Computed values

With DFT (r2SCAN), we obtain for Ba2GdO6Sb (Fm-3m) an average volume per atom of 15.3 Å3/atom.
Calculations on BaNiF6 (R-3m) with hybrid DFT (HSE06) yield a calculated E_gap of 3.97 eV.
Calculations on AlMnNiRh (Pmmm) with DFT-PBEsol yield an incompressibility of 191 GPa.
With DFT (r2SCAN), we obtain for CdMn2O4 (Imma) a total magnetic moment per atom of 0.29 μB/atom.
Calculations on Al2N4SnZn (I-42m) with DFT (r2SCAN) yield an electron band mass of 0.22 m0.
Calculations on In3AlGa2N3Sb3 (P31m) with PET-MAD-S 1.6 (machine-learned potential) yield an incompressibility of 70 GPa.
With optB86b-vdW, we obtain for BrCa2CrO3 (P4/nmm) (remark: not the ground state) a total magnetic moment per atom of 0.43 μB/atom.
With LDA (VWN), we obtain for AlSc2Si2 (Immm) a mean density of states in a window of roughly ±0.2 eV centred on EF of 0.507 states/eV per atom.
With DFT-PBEsol, we obtain for Al3GaP2Sb2 (Amm2) (uniaxial strain ∥ [001]: -1%) a calculated Eg (direct) of 0.424 eV.
Calculations on AlCo3MoTi3 (P-6m2) with RPA@r2SCAN yield a formation energy from the elements of 0.03 eV atom⁻¹.
With GW (G0W0@r2SCAN), we obtain for Mg4S2I3Br (Cm) (on the lattice of Mg4Se2I3Br) a calculated E_gap of 4.48 eV.
Calculations on CdN2Ti (P3m1) (in the unit cell of ZnTiN2) with DFT (r2SCAN) yield a mean nearest-neighbour distance of 1.995 Å and a mean distance d_avg of the 4 nearest atoms from the Cd site of 2.130 Å.
With DFT-PBEsol, we obtain for BiMoN3 (Ama2) (-1% uniaxial strain along [100]) an average volume per atom of 15.3 Å3/atom.
With hybrid DFT (HSE06), we obtain for In2GaPAs2 (Pm) a strong-absorption edge at α = 10 × 10⁴ cm⁻¹ of 2.271 eV, a reflectivity at 589 nm of 33.45 %, an index of refraction at 589 nm of 3.704, an extinction coefficient at 589 nm of 0.372, an index of refraction at 193 nm of 1.750 and an extinction coefficient at 193 nm of 2.707.
With mTASK, we obtain for C6H12N2S4 (P-1) (at 1 GPa) (remark: doubtful) an electron band mass of 0.64 m0.
With DFT-PBEsol, we obtain for AsCuSr (I4_1md) a mean density of states in a window of roughly ±0.2 eV centred on EF of 0.187 states/eV per atom, a Hill-averaged shear modulus GH of 40.28 GPa, a VRH-averaged elastic modulus E of 100.4 GPa, an elastic tensor component C11 of 120.2 GPa, an elastic tensor component C12 of 29.79 GPa and an elastic tensor component C13 of 36.40 GPa.
With hybrid DFT (HSE06), we obtain for LuCoGaO4 (Cm) an electron band mass of 0.38 m0.
With DFT-PBEsol, we obtain for AsNaSn (P6_3mc) (remark: doubtful: the gap is so narrow that the bands may be inverted) a hole effective mass mh* harmonically averaged over directions of 0.350 m0.
Calculations on Co4Ta2W3 (P-3m1) with PET-OMat-S (machine-learned potential) (remark: without LO-TO splitting) yield a highest-frequency Γ mode without LO–TO splitting of 196 cm-1.
Calculations on L10 CoPt ([100], [001] shear strain component = +3.38%) with rSCAN yield a mean density of states in a window of roughly ±0.2 eV centred on EF of 0.786 states/eV per atom, a mean carrier speed at the Fermi energy of 4.400 10⁵ m/s, an electron spin polarization in an energy window around EF of -65.52 % and a largest local magnetic moment (spin contribution) of 2.232 μ_B. Experimentally, CoPt (P4/mmm) has an ordered moment of 1.7 μB (for Co, on a powder).
With DFT (r2SCAN), we obtain for Sc3Ga2Al3P8 (Cmm2) (+1.6% biaxial strain in the (001) plane, other dimensions held) a hole effective mass mh* harmonically averaged over directions of 1.446 m0, a strain energy of 5.565 meV atom⁻¹ and an average in-plane stress (σxx + σyy)/2 (tensile > 0) of 2.509 GPa.
With hybrid DFT (HSE06), we obtain for Cl6CsInZn (P312) (remark: doubtful: it includes the strain energy of another functional's geometry) a formation energy from the elements of -1.45 eV atom⁻¹.
With r2SCAN+D3(BJ), we obtain for C4H5N3Se (P-1) (at 1.5 GPa) a distance from N to its farthest first-shell neighbor of 1.318 Å and a ΔV/V of -8.873 %.
With vdW-DF2, we obtain for Nb4S6SeTe (Pm) (remark: doubtful: it includes the strain energy of another functional's geometry) a formation energy from the elements of -0.94 eV atom⁻¹.
Calculations on ErOSn (P4/nmm) with hybrid DFT (HSE06) yield a total magnetic moment per atom of 1.01 μB/atom.
With DFT (r2SCAN), we obtain for Sc4PSeS2 (Imma) (Imma order with 62% unlike pairs) a density of 3.910 g cm⁻³, a mean nearest-neighbour distance of 2.621 Å, a cell length a of 7.494 Å, a unit cell dimension b of 10.65 Å and a c lattice constant of 7.535 Å.
With DFT-PBEsol, we obtain for Ag2CdGeSe2Te2 (P1) a formation energy from the elements of -0.11 eV atom⁻¹.
Calculations on LiMgPdPb (F-43m) with LDA+SOC yield a mean density of states in a window of roughly ±0.2 eV centred on EF of 0.280 states/eV per atom.
Calculations on Ni2RuSc4Zn (R-3m) with MACE-MPA-0 (machine-learned potential) yield an elastic tensor component C44 of 50.48 GPa, a Poisson's ratio (Voigt–Reuss–Hill average) of 0.299, a longitudinal sound velocity vl (polycrystalline) of 5.327 km s⁻¹, a S-wave velocity of the polycrystalline material of 2.851 km s⁻¹ and a Debye temperature from elastic constants of 370.2 K.
Calculations on GeRu8 (I4/mmm) with SevenNet-l3i5 (machine-learned potential) yield an elastic tensor component C44 of 82.73 GPa, a Poisson's ratio (Voigt–Reuss–Hill average) of 0.413, a longitudinal sound velocity vl (polycrystalline) of 5.594 km s⁻¹, a S-wave velocity of the polycrystalline material of 2.154 km s⁻¹ and a Debye temperature from elastic constants of 300.9 K.
Calculations on Mo3Nb2W4 (P-3m1) with r2SCAN+rVV10 yield a mean density of states in a window of roughly ±0.2 eV centred on EF of 0.435 states/eV per atom.
With DFT-PBEsol, we obtain for Cu2I6LaNa (R-3) an incompressibility of 16 GPa.